{"compound": "BaNi3Ga2", "space_group": "P6/mmm", "method": "r2SCAN meta-GGA", "electron-phonon resistivity at 300 K [uOhm cm]": 20.8}
{"compound": "ZrWV2", "space_group": "Fm-3m", "method": "r2SCAN meta-GGA", "remark": "doubtful", "electron-phonon resistivity at 300 K [uOhm cm]": 42.6}
{"compound": "Y2TeS", "space_group": "R-3m", "method": "r2SCAN meta-GGA", "electron-phonon resistivity at 300 K [uOhm cm]": 62.9}
{"compound": "Ti2RuPtGa2", "space_group": "P-6m2", "method": "DFT (PBEsol)", "electron-phonon resistivity at 300 K [uOhm cm]": 29.1}
{"compound": "Ta2MoAlN2", "space_group": "P4/nmm", "method": "DFT (PBEsol)", "electron-phonon resistivity at 300 K [uOhm cm]": 22.3}
{"compound": "NbMo2", "space_group": "Cmmm", "system": "constrained to the WMo2 lattice", "method": "DFT (PBEsol)", "electron-phonon resistivity at 300 K [uOhm cm]": 4.0}
{"compound": "Ag6InSb", "space_group": "P-6m2", "method": "DFT (PBEsol)", "electron-phonon resistivity at 300 K [uOhm cm]": 11.8}
{"compound": "ZrNi5As", "space_group": "P4/mmm", "method": "r2SCAN meta-GGA", "electron-phonon resistivity at 300 K [uOhm cm]": 36.0}
{"compound": "MgYCuGa", "space_group": "F-43m", "method": "r2SCAN meta-GGA", "electron-phonon resistivity at 300 K [uOhm cm]": 16.6}
{"compound": "RuAl", "space_group": "P4/mmm", "method": "r2SCAN meta-GGA", "electron-phonon resistivity at 300 K [uOhm cm]": 6.8, "measured": "RuAl (Pm-3m): resistivity 14.3 μΩ cm (polycrystal, 300 K, van der Pauw)"}
{"compound": "delafossite PdCoO2", "space_group": "R-3m", "system": "pressurized to 2.5 GPa", "method": "DFT (PBEsol)", "electron-phonon resistivity at 300 K [uOhm cm]": 4.1, "measured": "PdCoO2 (R-3m) at ambient pressure: resistivity 3.05 μΩ cm (in the basal plane, 295 K, ion-beam-patterned bars)"}
{"compound": "BaMgIn3", "space_group": "I-4m2", "method": "r2SCAN meta-GGA", "electron-phonon resistivity at 300 K [uOhm cm]": 29.0}
{"compound": "VCuAl2", "space_group": "P4/mmm", "method": "r2SCAN meta-GGA", "electron-phonon resistivity at 300 K [uOhm cm]": 9.3}
{"compound": "WMo2", "space_group": "Cmmm", "method": "DFT (PBEsol)", "electron-phonon resistivity at 300 K [uOhm cm]": 6.0}
{"compound": "Mo2CSi", "space_group": "Imm2", "method": "DFT (PBEsol)", "remark": "doubtful: the cells may differ in a second way, such as a distortion that only some of them made, so their differences needn't come from the stated change", "electron-phonon resistivity at 300 K [uOhm cm]": 39.7}
{"compound": "Hf3TiC4", "space_group": "P4/mmm", "method": "r2SCAN meta-GGA", "electron-phonon resistivity at 300 K [uOhm cm]": 19.2}
{"compound": "Zr2TiZn", "space_group": "P42/mmc", "system": "constrained to the Zr2TiAu lattice", "method": "DFT (PBEsol)", "electron-phonon resistivity at 300 K [uOhm cm]": 46.8}
{"compound": "Mo4Rh3Pt", "space_group": "Fmm2", "method": "r2SCAN meta-GGA", "electron-phonon resistivity at 300 K [uOhm cm]": 12.5}
{"compound": "Y3O", "space_group": "P6322", "system": "on the lattice of Sc3O", "method": "r2SCAN meta-GGA", "remark": "doubtful", "electron-phonon resistivity at 300 K [uOhm cm]": 89.1}
{"compound": "PdGaIn4", "space_group": "P4/mmm", "method": "DFT (PBEsol)", "electron-phonon resistivity at 300 K [uOhm cm]": 11.0}
{"compound": "TiZrGe", "space_group": "Ima2", "system": "constrained to the TiNbGe lattice", "method": "DFT (PBEsol)", "electron-phonon resistivity at 300 K [uOhm cm]": 23.0}
{"compound": "MgLaPd2Si", "space_group": "I-4m2", "method": "DFT (PBEsol)", "electron-phonon resistivity at 300 K [uOhm cm]": 52.5}
{"compound": "CoAl4", "space_group": "I4/mmm", "system": "+1.12% shear, axes [110] and [001]", "method": "r2SCAN meta-GGA", "electron-phonon resistivity at 300 K [uOhm cm]": 8.0}
{"compound": "CaLaCd2", "space_group": "Fm-3m", "method": "r2SCAN meta-GGA", "electron-phonon resistivity at 300 K [uOhm cm]": 30.1}
{"compound": "NbB2", "space_group": "I41/amd", "method": "r2SCAN meta-GGA", "electron-phonon resistivity at 300 K [uOhm cm]": 9.5, "measured": "NbB2 (P6/mmm): resistivity 12 μΩ cm (298 K, probably sintered sample)"}
{"compound": "Rh2CoAl3", "space_group": "P-3m1", "method": "r2SCAN meta-GGA", "electron-phonon resistivity at 300 K [uOhm cm]": 4.3}
{"compound": "Zr2In2N", "space_group": "R-3m", "method": "DFT (PBEsol)", "electron-phonon resistivity at 300 K [uOhm cm]": 28.6}
{"compound": "PtB", "space_group": "I4/mmm", "method": "r2SCAN meta-GGA", "electron-phonon resistivity at 300 K [uOhm cm]": 8.7}
{"compound": "Ta4GeSi7", "space_group": "Pmm2", "method": "r2SCAN meta-GGA", "electron-phonon resistivity at 300 K [uOhm cm]": 10.5}
{"compound": "BaZnAgGe2", "space_group": "I-4m2", "method": "r2SCAN meta-GGA", "electron-phonon resistivity at 300 K [uOhm cm]": 24.7}
{"compound": "Ti2GaN MAX phase", "method": "r2SCAN meta-GGA", "electron-phonon resistivity at 300 K [uOhm cm]": 22.0}
{"compound": "Ta2AuMg", "space_group": "P4/mmm", "system": "on the lattice of Ta2AuAl", "method": "r2SCAN meta-GGA", "remark": "doubtful", "electron-phonon resistivity at 300 K [uOhm cm]": 18.9}